[PET-OMat-S (machine-learned potential)] Hf2TaWC4 (space group I4/mmm, no. 139): volume per atom = 11.6 Å^3/atom
[DFT (r2SCAN)] LaCo3Pd2 (space group Cmmm): volume per atom = 16.3 Å^3/atom
[PET-MAD-S 1.6+D3(BJ) (machine-learned potential)] wurtzite BeO (space group P63mc, no. 186), biaxial ε∥ = +0.75%, (11-20) plane: volume per atom = 6.8 Å^3/atom [experiment: unstrained BeO (P63mc): volume 6.90 Å³/atom (diffraction)]
[AM05] CaBiO2I (space group I4mm, no. 107): volume per atom = 21.3 Å^3/atom
[DFT (r2SCAN)] Y2S3 (space group Fddd, no. 70): volume per atom = 26.1 Å^3/atom [experiment: Y2S3 (P21/m): volume 23.57 Å³/atom (293 K, diffraction)]
[DFT (PBEsol)] Y2Ge2O7 (space group C2/m, no. 12), biaxial ε∥ = -1%, (001) plane: volume per atom = 13.9 Å^3/atom [experiment: unstrained Y2Ge2O7 (P41212): volume 13.02 Å³/atom (diffraction)]
[hybrid DFT (HSE06)] PtNi2Si3 (space group P4/mmm): volume per atom = 12.0 Å^3/atom
[DFT (PBEsol)] TiNi2Al9 (space group P-1, no. 2): volume per atom = 14.6 Å^3/atom
[HISS+SOC] Ag4Ti2SeSTe4 (space group Cm, no. 8): volume per atom = 28.9 Å^3/atom
[DFT (PBEsol)] RbK2H2F (space group I4/mmm), +1.5% biaxial strain in the (001) plane: volume per atom = 22.4 Å^3/atom
[MS0] SrScRu2Ge2 (space group P4mm, no. 99): volume per atom = 21.2 Å^3/atom
[rVV10] TiAs2S6 (space group R3, no. 146), biaxial ε∥ = -1.5%, (0001) plane: volume per atom = 23.7 Å^3/atom
[DFT (r2SCAN)] Ti3Mn2Fe (space group P4/mmm, no. 123), biaxial ε∥ = +1.5%, (001) plane (remark: doubtful): volume per atom = 13.9 Å^3/atom
[hybrid DFT (HSE06)] Ti2RuZn (space group P4/mmm, no. 123), uniaxial strain ε = +2% along [001]: volume per atom = 14.9 Å^3/atom
[DFT (r2SCAN)] Ti4CN3 (space group P2/m, no. 10): volume per atom = 9.7 Å^3/atom
[DFT (r2SCAN)] Sc2Al2AsS3 (space group Imm2): volume per atom = 18.3 Å^3/atom
[MS-B86bl] HfFeGa5 (space group P4/mmm, no. 123), uniaxial strain ε = -1.2% along [100]: volume per atom = 15.6 Å^3/atom
[DFT (r2SCAN)] Li3MoO3F3 (space group R3), at 3 GPa: volume per atom = 9.8 Å^3/atom
[MACE-MPA-0 (machine-learned potential)] Al6Si5 (space group R-3c, no. 167), biaxial ε∥ = -1.6%, (0001) plane: volume per atom = 19.0 Å^3/atom
[DFT-LDA] MgAt2 (space group P42/nmc, no. 137): volume per atom = 41.1 Å^3/atom
[hybrid DFT (HSE06)] TaPt (space group Cmcm, no. 63): volume per atom = 16.5 Å^3/atom
[r2SCAN+SOC] LaCu4In (space group Cmmm, no. 65): volume per atom = 17.4 Å^3/atom
[r2SCAN+rVV10] Na2AuCoO4 (space group Cm, no. 8): volume per atom = 13.4 Å^3/atom
[optB88-vdW] Li2PbF6 (space group P-31m, no. 162): volume per atom = 11.6 Å^3/atom
[DFT (PBEsol)] SrMg3SnN4 (space group Cm, no. 8): volume per atom = 14.1 Å^3/atom
[DFT (r2SCAN)] LaScPt2Ga2 (space group P-3m1, no. 164): volume per atom = 19.9 Å^3/atom
[hybrid DFT (HSE06)] famatinite InGa3As4, at 1.5 GPa: volume per atom = 23.7 Å^3/atom
[vdW-DF3-opt2] ZrTiSe2Te2 (space group P2/m, no. 10): volume per atom = 25.8 Å^3/atom
[HSEsol] AgCuAl2 (space group I-4m2, no. 119): volume per atom = 14.8 Å^3/atom
[DFT (r2SCAN)] Rh2CuSi (space group Fm-3m): volume per atom = 12.4 Å^3/atom
[rev-vdW-DF2] In (space group I4/mmm), +3% biaxial strain in the (100) plane: volume per atom = 27.9 Å^3/atom [experiment: unstrained In (I4/mmm): volume 26.14 Å³/atom (diffraction)]
[PET-OMat-S (machine-learned potential)] TaNO (space group I41md, no. 109): volume per atom = 13.3 Å^3/atom [experiment: TaNO (P21/c): volume 10.76 Å³/atom (diffraction)]